- KTiH3 (Pm-3m): GGA-PBE (remark: not the ground state) density 2.357 g cm⁻³, mean nearest-neighbor separation 2.159 Å, a-axis lattice constant 3.988 Å, average Ti-site bond length (6 nearest neighbors) 1.994 Å
- IrSeTe (Pmn21): GGA-PBE density 9.899 g cm⁻³, mean nearest-neighbor separation 2.582 Å, a-axis lattice constant 4.007 Å, lattice parameter b 5.327 Å, cell length c 6.267 Å, average Ir-site bond length (6 nearest neighbors) 2.610 Å
- Ag₃InS₂ (Ibam): GGA-PBEsol density 5.726 g cm⁻³, mean nearest-neighbor separation 2.443 Å, a-axis lattice constant 7.606 Å, lattice parameter b 9.244 Å, cell length c 8.291 Å, average In-site bond length (4 nearest neighbors) 2.993 Å
- ScInN₂ (Imma): GGA-PBEsol density 6.563 g cm⁻³, mean nearest-neighbor separation 2.253 Å, a-axis lattice constant 6.487 Å, lattice parameter b 9.102 Å, cell length c 6.438 Å
- TaSi₄Ge₅ (Cm): GGA-PBEsol density 4.923 g cm⁻³, mean nearest-neighbor separation 2.403 Å, a-axis lattice constant 20.93 Å, lattice parameter b 3.878 Å, cell length c 5.666 Å, ∠(a, c) of the conventional cell 105.6 degrees
- TaVS₅ (Pm): GGA-PBEsol density 4.653 g cm⁻³, mean nearest-neighbor separation 2.282 Å, a-axis lattice constant 4.595 Å, lattice parameter b 4.150 Å, cell length c 7.344 Å, ∠(a, c) of the conventional cell 91.54 degrees
- tin carbide (P3m1): GGA-PBEsol density 6.814 g cm⁻³, mean nearest-neighbor separation 2.178 Å, a-axis lattice constant 3.557 Å, cell length c 14.54 Å, average Sn-site bond length (4 nearest neighbors) 2.179 Å
- FeCoPdNi (Pmmm): GGA-PBEsol density 9.862 g cm⁻³, mean nearest-neighbor separation 2.527 Å, a-axis lattice constant 3.562 Å, lattice parameter b 3.584 Å, cell length c 3.691 Å, average Pd-site bond length (12 nearest neighbors) 2.555 Å
- fcc copper: GGA-PBEsol density 9.215 g cm⁻³, mean nearest-neighbor separation 2.530 Å, a-axis lattice constant 3.578 Å, average Cu-site bond length (12 nearest neighbors) 2.530 Å [measured: density 8900 kg/m³ (300 K), a = 3.615 Å (ccp)]
- Cs₆OBr₄ (R3̄c): GGA-PBE density 3.748 g cm⁻³, mean nearest-neighbor separation 3.206 Å, a-axis lattice constant 14.04 Å, cell length c 17.65 Å, average Br-site bond length (first coordination sphere) 3.808 Å
- cubic barium chloride (Fm3̄m), +1.5% axial strain in the [001] direction: GGA-PBE density 3.429 g cm⁻³, mean nearest-neighbor separation 3.200 Å, minimum first-shell coordination distance d_min of Cl 3.200 Å, d_max from Cl to its first coordination shell 3.200 Å, mean strain normal to the load axis -0.387 % [measured: unstrained BaCl2 (α, Pnma): density 3.86 g/cm³]
- Li6TeO6 (R-3): GGA-PBE density 3.329 g cm⁻³, mean nearest-neighbor separation 1.925 Å, a-axis lattice constant 5.793 Å [measured: a = 7.922, c = 6.956 Å (diffraction)]
- zirconium orthosilicate (P2): GGA-PBE density 2.701 g cm⁻³, mean nearest-neighbor separation 1.723 Å, a-axis lattice constant 6.128 Å, lattice parameter b 5.640 Å, cell length c 9.781 Å, ∠(a, c) of the conventional cell 90.54 degrees [measured: ZrSiO4 (zircon (high), I41/amd): density 4.68 g/cm³]
- TaCr₂ (Fd3̄m): GGA-PBE density 11.38 g cm⁻³, mean nearest-neighbor separation 2.591 Å, a-axis lattice constant 6.929 Å, average Cr-site bond length (6 nearest neighbors) 2.450 Å [measured: a = 6.985 Å (C15); TaCr2 (phase not stated): density 11.23 g/cm³ (X-ray density)]
- PbBeS₂ (P3m1): r2SCAN+rVV10 density 5.205 g cm⁻³, mean nearest-neighbor separation 2.307 Å, a-axis lattice constant 3.625 Å, cell length c 7.857 Å, average Be-site bond length (4 nearest neighbors) 2.180 Å
- Pb2ZnI6 (P3m1): rev-vdW-DF2 density 5.935 g cm⁻³, mean nearest-neighbor separation 3.128 Å, a-axis lattice constant 4.344 Å, cell length c 21.25 Å, average Zn-site bond length (6 nearest neighbors) 2.944 Å
- Sn4GeSiO8 (P3m1): r²SCAN density 5.157 g cm⁻³, mean nearest-neighbor separation 1.939 Å, a-axis lattice constant 6.799 Å, cell length c 5.660 Å, average Sn-site bond length (6 nearest neighbors) 2.521 Å
- Co₂PtNi (Pmmm): r²SCAN density 12.78 g cm⁻³, mean nearest-neighbor separation 2.448 Å, a-axis lattice constant 2.593 Å, lattice parameter b 3.643 Å, cell length c 5.110 Å, average Co-site bond length (12 nearest neighbors) 2.576 Å
- TiMoSe₃Te (P3m1): PBE+D3(BJ) density 6.600 g cm⁻³, mean nearest-neighbor separation 2.575 Å, a-axis lattice constant 3.418 Å, cell length c 12.64 Å, average Ti-site bond length (6 nearest neighbors) 2.552 Å
- ScGa₃O₆ (Cm): GGA-PBEsol density 5.205 g cm⁻³, mean nearest-neighbor separation 1.879 Å, a-axis lattice constant 12.54 Å, lattice parameter b 3.109 Å, cell length c 5.884 Å, ∠(a, c) of the conventional cell 103.2 degrees
- GeSb2Te4 (R3m): r2SCAN+rVV10 density 6.302 g cm⁻³, mean nearest-neighbor separation 2.966 Å, a-axis lattice constant 4.244 Å, cell length c 41.88 Å, minimum pair distance r_min around Ge sites 2.820 Å [measured: GeSb2Te4 (stable, layered, R-3m): density 6.467 g/cm³ (calculated from lattice parameters)]
- scandium aluminate (R32), 43% unlike-species pairs, R3 ordering: GGA-PBE density 3.853 g cm⁻³, mean nearest-neighbor separation 1.972 Å [measured: ScAlO3 (perovskite, Pnma): density 4.28 g/cm³]
- VCl3 (R-3): rev-vdW-DF2 density 2.991 g cm⁻³, mean nearest-neighbor separation 2.368 Å, a-axis lattice constant 5.935 Å, cell length c 17.18 Å, average V-site bond length (6 nearest neighbors) 2.368 Å [measured: density 2.82 g/cm³ (293 K, pyknometry), a = 6.045, c = 17.45 Å (X-ray diffraction)]
- HfTa₂NbC₄ (R3m): r²SCAN density 12.34 g cm⁻³, mean nearest-neighbor separation 2.244 Å, a-axis lattice constant 3.188 Å, cell length c 31.25 Å, average Nb-site bond length (6 nearest neighbors) 2.252 Å
- Mo₂SSe₂Te (P3m1), 27% unlike-species pairs, P3m1 ordering: rev-vdW-DF2 density 6.702 g cm⁻³, mean nearest-neighbor separation 2.535 Å, a-axis lattice constant 3.328 Å, cell length c 26.33 Å
- wurtzite CdS (P63mc): r²SCAN density 4.699 g cm⁻³, mean nearest-neighbor separation 2.548 Å, a-axis lattice constant 4.171 Å, cell length c 6.778 Å, average S-site bond length (4 nearest neighbors) 2.550 Å [measured: density 4.8 g/cm³ (Ag-activated scintillator), a = 4.137, c = 6.716 Å (hexagonal)]
- ilmenite-type LN: GGA-PBEsol density 4.458 g cm⁻³, mean nearest-neighbor separation 1.936 Å, a-axis lattice constant 5.192 Å, cell length c 14.15 Å, average Li-site bond length (6 nearest neighbors) 2.184 Å [measured: a = 5.212, c = 14.356 Å (diffraction); LiNbO3 (trigonal 3m, R3c): density 4.64 g/cm³ (single crystal)]
- rock-salt LiCl (Fm-3m), -2% uniaxial strain along [111]: r²SCAN density 2.126 g cm⁻³, mean strain normal to the load axis 0.432 % [measured: unstrained LiCl (rock salt, Fm-3m): density 2.073 g/cm³ (295 K, X-ray density)]
- W3NbS7Se (P3m1): PBE+D3(BJ) density 7.321 g cm⁻³, mean nearest-neighbor separation 2.432 Å, a-axis lattice constant 3.204 Å, cell length c 24.19 Å, average Nb-site bond length (6 nearest neighbors) 2.444 Å
- LAO (I4/mcm): GGA-PBE density 6.381 g cm⁻³, mean nearest-neighbor separation 2.042 Å, a-axis lattice constant 5.387 Å, cell length c 7.672 Å, average La-site bond length (8 nearest neighbors) 2.613 Å [measured: LaAlO3 (rhombohedral perovskite, R-3c): density 6.51 g/cm³]
- WSnTe₄ (P3m1): rVV10 density 7.427 g cm⁻³, mean nearest-neighbor separation 2.899 Å, a-axis lattice constant 3.907 Å, cell length c 13.75 Å, average Te-site bond length (3 nearest neighbors) 2.900 Å
- CeNi₄Pb (Cmmm): GGA-PBE density 9.890 g cm⁻³, mean nearest-neighbor separation 2.540 Å, a-axis lattice constant 5.134 Å, lattice parameter b 9.044 Å, cell length c 4.209 Å, average Pb-site bond length (8 nearest neighbors) 2.706 Å